Computed values

trigonal Sn4C3Ge (P3m1, no. 156), +0.75% strain applied along the [0001] axis
functional: rev-vdW-DF2
density of states within about 0.2 eV of the Fermi level: 0.258 states/eV per atom

TaMoSe3Te (P3m1)
functional: PBE+D3(BJ)
density of states within about 0.2 eV of the Fermi level: 0.460 states/eV per atom

NbZrSnSe6 (niobium zirconium tin selenide), two-dimensional (2D) nanosheet
functional: DFT (LDA)
density of states within about 0.2 eV of the Fermi level: 0.284 states/eV per atom

tetragonal Ni2AlSb (nickel aluminum antimonide) (P4mm, no. 99), +3% equibiaxial strain in (100), other strain components zero
functional: DFT-PBEsol
density of states within about 0.2 eV of the Fermi level: 0.443 states/eV per atom
mean Fermi velocity: 4.637 10⁵ m/s

trigonal HfMoS3Te (P3m1, no. 156), biaxial ε_∥ = -1%, (0001) plane
functional: rev-vdW-DF2
density of states within about 0.2 eV of the Fermi level: 0.263 states/eV per atom
energy relative to the unstrained cell: 2.776 meV/atom
mean in-plane stress, positive in tension: -2.043 GPa

tetragonal SnPbGe2 (tin lead germanide) (P-4m2, no. 115), -1.5% equibiaxial strain in (110), other strain components zero
functional: optB86b-vdW
remark: doubtful
density of states within about 0.2 eV of the Fermi level: 0.118 states/eV per atom

orthorhombic VMoGeSi3 (Amm2, no. 38)
functional: LDA (VWN)
density of states within about 0.2 eV of the Fermi level: 0.373 states/eV per atom

Ti (Fm-3m)
functional: DFT-PBEsol
density of states within about 0.2 eV of the Fermi level: 1.647 states/eV per atom
mean Fermi velocity: 3.575 10⁵ m/s
shear modulus (Hill average): 37.25 GPa
Young's modulus (Hill average): 100.8 GPa
energy relative to the hcp structure: 56.43 meV/atom
Poisson's ratio (Hill average): 0.353
expt.: Ti (P63/mmc): shear modulus 44.7 GPa (298 K, ultrasonic sound velocities), Young's modulus 110 GPa (annealed), Poisson's ratio 0.32 (polycrystal, 295 K)

tetragonal NaLaRu2O6 (sodium lanthanum ruthenium oxide) (I-42m, no. 121), biaxial ε_∥ = -1.6%, (001) plane
functional: DFT-PBE
remark: doubtful
density of states within about 0.2 eV of the Fermi level: 0.396 states/eV per atom
spin polarisation near the Fermi level: -47.78 %

Pt2Pd2GeSi3 (Pm)
functional: DFT-PBEsol
density of states within about 0.2 eV of the Fermi level: 0.242 states/eV per atom

Nb3Mo3PtAl (Pmm2), -2% uniaxial strain along [100]
functional: rSCAN
density of states within about 0.2 eV of the Fermi level: 1.085 states/eV per atom

monoclinic CuFeI4 (copper iron iodide) (Cm, no. 8)
functional: DFT (LDA)
density of states within about 0.2 eV of the Fermi level: 1.202 states/eV per atom
spin polarisation near the Fermi level: -41.01 %
largest spin moment on one atom: 3.239 μB

D022 TiAl3 (I4/mmm), at 4.5 GPa
functional: DFT-r2SCAN
density of states within about 0.2 eV of the Fermi level: 0.387 states/eV per atom
mean Fermi velocity: 5.122 10⁵ m/s

monoclinic Pt2PdNiSi4 (platinum palladium nickel silicide) (Pm, no. 6)
functional: WC
density of states within about 0.2 eV of the Fermi level: 0.297 states/eV per atom

NbTiS4 (P-6m2), +2.25% shear strain between [11-20] and [1-100]
functional: r2SCAN+D3(BJ)
density of states within about 0.2 eV of the Fermi level: 0.472 states/eV per atom
energy relative to the unstrained cell: 1.808 meV/atom
shear stress: 1.315 GPa

hexagonal Zr2InN (zirconium indium nitride) (P63/mmc, no. 194)
functional: DFT-PBEsol
density of states within about 0.2 eV of the Fermi level: 0.395 states/eV per atom

hexagonal HfWN2 (hafnium tungsten nitride) (P-6m2, no. 187), -1.6% strain applied along the [0001] axis
functional: DFT-PBEsol
density of states within about 0.2 eV of the Fermi level: 0.357 states/eV per atom

VO2(R)
functional: DFT-PBEsol
density of states within about 0.2 eV of the Fermi level: 0.522 states/eV per atom
spin polarisation near the Fermi level: 93.33 %
largest spin moment on one atom: 1.047 μB

PdCuSn2 (Pnnm)
functional: DFT (LDA)
density of states within about 0.2 eV of the Fermi level: 0.381 states/eV per atom

monoclinic SnMoTe4 (tin molybdenum telluride) (P2/m, no. 10)
functional: DFT-r2SCAN
density of states within about 0.2 eV of the Fermi level: 0.595 states/eV per atom

WMo (Cmmm)
functional: DFT-PBE
density of states within about 0.2 eV of the Fermi level: 0.541 states/eV per atom
mean Fermi velocity: 7.523 10⁵ m/s
shear modulus (Hill average): 133.0 GPa
Young's modulus (Hill average): 344.7 GPa
Poisson's ratio (Hill average): 0.296
longitudinal speed of sound in a polycrystal: 5.610 km/s

tetragonal Ca2CuO2Cl2 (I4/mmm, no. 139), biaxial ε_∥ = -1%, (001) plane
functional: MS2
density of states within about 0.2 eV of the Fermi level: 0.103 states/eV per atom

WIrO6 (P4/mmm), +2.4% uniaxial strain along [001]
functional: AM05
remark: doubtful: the pseudopotential, basis or grid may have caused an error
density of states within about 0.2 eV of the Fermi level: 0.662 states/eV per atom

WVS4 (tungsten vanadium sulfide), two-dimensional (2D) nanosheet, strained +0.8% along both in-plane axes
functional: PBE+SOC
density of states within about 0.2 eV of the Fermi level: 0.491 states/eV per atom

cubic NbO (niobium oxide) (Pm-3m, no. 221), biaxial ε_∥ = -2%, (001) plane
functional: DFT-PBEsol
density of states within about 0.2 eV of the Fermi level: 0.370 states/eV per atom
energy relative to the unstrained cell: 20.90 meV/atom
mean in-plane stress, positive in tension: -14.48 GPa

VWS2Se2, two-dimensional (2D) nanosheet, with the lattice vectors of NbWS2Se2
functional: DFT-PBE
density of states within about 0.2 eV of the Fermi level: 0.526 states/eV per atom

tetragonal TiCoNiSi6 (titanium cobalt nickel silicide) (I4mm, no. 107), +4.5% strain applied along the [100] axis
functional: TPSS
remark: doubtful: the k-mesh, or the interpolation on it, may be too coarse
density of states within about 0.2 eV of the Fermi level: 0.352 states/eV per atom

hexagonal Zr3Fe4Sb2 (zirconium iron antimonide) (P-62m, no. 189), +3% strain applied along the [11-20] axis
functional: SCAN
remark: doubtful: the average over energy may be far from the value at the Fermi level itself, and can even change the other way
density of states within about 0.2 eV of the Fermi level: 0.752 states/eV per atom

TaRu3 (Pm-3m)
functional: PW91
density of states within about 0.2 eV of the Fermi level: 1.151 states/eV per atom
mean Fermi velocity: 4.724 10⁵ m/s
shear modulus (Hill average): 130.1 GPa
Young's modulus (Hill average): 339.0 GPa
elastic constant C11: 399.3 GPa
elastic constant C12: 230.2 GPa

trigonal Fe3Co2Ni intermetallic (P-3m1, no. 164)
functional: vdW-DF2
density of states within about 0.2 eV of the Fermi level: 1.206 states/eV per atom
spin polarisation near the Fermi level: -77.27 %
largest spin moment on one atom: 2.799 μB

Mn3Rh3Sn2 (P4mm)
functional: DFT-PBEsol
density of states within about 0.2 eV of the Fermi level: 1.011 states/eV per atom
spin polarisation near the Fermi level: 1.78 %
largest spin moment on one atom: 2.973 μB

NiAs-type TiTe
functional: DFT-PBEsol
density of states within about 0.2 eV of the Fermi level: 0.749 states/eV per atom
mean Fermi velocity: 2.032 10⁵ m/s